C3H10PO3N (P21): theory against experiment

Volume
- calculated, r²SCAN+rVV10: 8.17 Å³/atom
- lab: 8.53 Å³/atom (150 K, diffraction)